Simulation summary

* R-Nb2O5(110) surface, film thickness 11.0 Å: DFT-PBE conduction band minimum below the vacuum level 4.2 eV; vs observed: Nb2O5 (phase not stated): electron affinity 4.33 eV
* MoSSe (#62), neutral vacant sulfur site (VS), 24-atom host supercell, chemical potentials taken from the elemental phases: r²SCAN+D3(BJ)-ATM (remark: doubtful: it includes the strain energy of another functional's geometry) defect formation enthalpy ΔHf 3.5 eV
* Ga4ScAl3P8 (#42): DFT-PBEsol average nearest-neighbor distance around Sc (CN = 4) 2.515 Å
* Si5Ge3 (P-43m): DFT-PBEsol (remark: doubtful) enthalpy of mixing ΔH_mix with respect to pure Fd-3m germanium and Fd-3m silicon 20.11 meV/atom
* Na4OBr2(001) surface (#139), film thickness 14.5 Å: DFT (LDA) surface energy σ 0.2 J/m²
* Mo2Fe (#69): DFT-PBE (remark: doubtful) electronic density of states near the Fermi level (within about 0.2 eV) 0.699 states/eV per atom, Fermi velocity averaged over the Fermi surface 5.214 10⁵ m/s
* Ge6SnSi (#6): PET-MAD-S 1.6 (machine-learned potential) ΔHf 0.1 eV atom⁻¹
* Cu2O (#224): HSEsol calculated widest band gap in the vicinity of the Fermi level 1.997 eV, calculated occupied-unoccupied gap 1.997 eV; vs observed: band gap 2.17 eV (cuprite, single crystal, 1.2 K, optical absorption)
* Zr3HfSe8 (#25), ultrathin sheet, number of layers: 1: DFT (LDA) (remark: doubtful) conduction band minimum below the vacuum level 5.2 eV
* Ga2PSb (P3m1), (11-20) surface, 6.1 Å film: DFT-PBEsol surface energy σ 0.5 J/m²
* TaAsP, film with its surfaces parallel to the (100) planes, approximately 12 Å thick, indexed in the unit cell of the ordered structure: DFT-PBEsol lattice parameter a 3.299 Å, unit-cell edge length b 7.650 Å, mean nearest-neighbour (NN) spacing 2.543 Å, geometric thickness (center to center of the outermost atoms) 10.21 Å
* BiVO4 (#125): DFT-PBEsol electron effective mass 0.85 m_0
* Pb5CdS5Te (#1), neutral vacant lead site (VPb) (site 3 of 5), supercell size: 24 atoms: DFT-PBE calculated widest band gap in the vicinity of the Fermi level 1.128 eV, calculated occupied-unoccupied gap 0.000 eV
* TiS(11-20) surface (#187), film thickness 11.3 Å: DFT-PBEsol electronic density of states near the Fermi level (within about 0.2 eV) 0.830 states/eV per atom
* TiPtSi (Pnma), (001) surface, 3.7 Å film: PET-OMat-S (machine-learned potential) surface energy σ 2.0 J/m²
* ZrN (P63/mmc), C substituting for N, 25% C: DFT-r2SCAN lattice parameter a 3.211 Å, unit cell dimension c 5.523 Å, avg. dopant–NN distance (6 neighbors) 2.298 Å, change in average atomic volume 2.179 %
* GaAlAs2(010) surface (#8), film thickness 10.0 Å: DFT-r2SCAN conduction band minimum below the vacuum level 3.8 eV
* V2CN (#123), tantalum dopant on a vanadium site (Ta(V)) (next to 4 C and 2 N), 1-in-16 replacement: SevenNet-0 (machine-learned potential) substitution energy E_sub -0.4 eV
* monoclinic Nb6C5(110) surface, film thickness 4.5 Å: DFT-PBEsol (remark: doubtful: it includes the strain energy of another functional's geometry) surface energy σ 3.2 J/m²
* Ir2Co(100) surface (#71), film thickness 5.3 Å: DFT-PBE electronic density of states near the Fermi level (within about 0.2 eV) 1.423 states/eV per atom, spin polarisation of the electronic states near the Fermi level -14.37 %, largest atomic spin magnetic moment 1.691 μ_B
* Cu4InGa3O8 (#12), neutral vacant gallium site (VGa) (site 1 of 2), supercell size: 32 atoms: DFT (LDA) (remark: doubtful) cell spin magnetic moment 3 μ_B
* Bi2Sb2SeTe5 (#8), ultrathin sheet, 2 ML: DFT-HSE06 (remark: doubtful) IP 5.0 eV
* periclase (MgO), (001) slab, film thickness 4.2 Å: DFT-HSE06 calculated direct gap Eg,dir 4.742 eV; vs observed: bulk MgO (Fm-3m): band gap 7.77 eV (reflectance)
* MoCrAl(110) surface (#107), film thickness 8.7 Å: DFT-PBE (remark: doubtful) calculated bandgap energy 0.0 eV
* BiSbSTe2 (#160), ultrathin sheet, 2 ML: PET-OMat-S+D3(BJ) (machine-learned potential) cleavage energy Ecl 0.4 J/m²
* LiMg2(0001) surface (#194), film thickness 15.1 Å: r²SCAN+D3(BJ) (remark: doubtful: it includes the strain energy of another functional's geometry) surface energy σ 0.9 J/m²
* ε-FeSi: MACE-MPA-0 (machine-learned potential) volume 11 Å³/atom
* SnGeCSi2 (#8): DFT-PBEsol (remark: doubtful: the cell and its end members may not have kept one structure) mixing energy relative to SnGe2Si2 and SnC2Si2 in the Cm structure 81.21 meV/atom
* IrO2(001) surface (#136), film thickness 4.7 Å: DFT-PBEsol electron work function 4.8 eV
* Pb3SSeTe(11-20) surface (#156), film thickness 10.9 Å: DFT-r2SCAN (remark: doubtful: it includes the strain energy of another functional's geometry) surface energy σ 0.4 J/m²
* Pt3SeS5, ultrathin sheet: DFT-PBE (remark: doubtful) conduction band minimum below the vacuum level 4.6 eV
* Y4P3S (#221): DFT-PBE ΔHf -1.8 eV atom⁻¹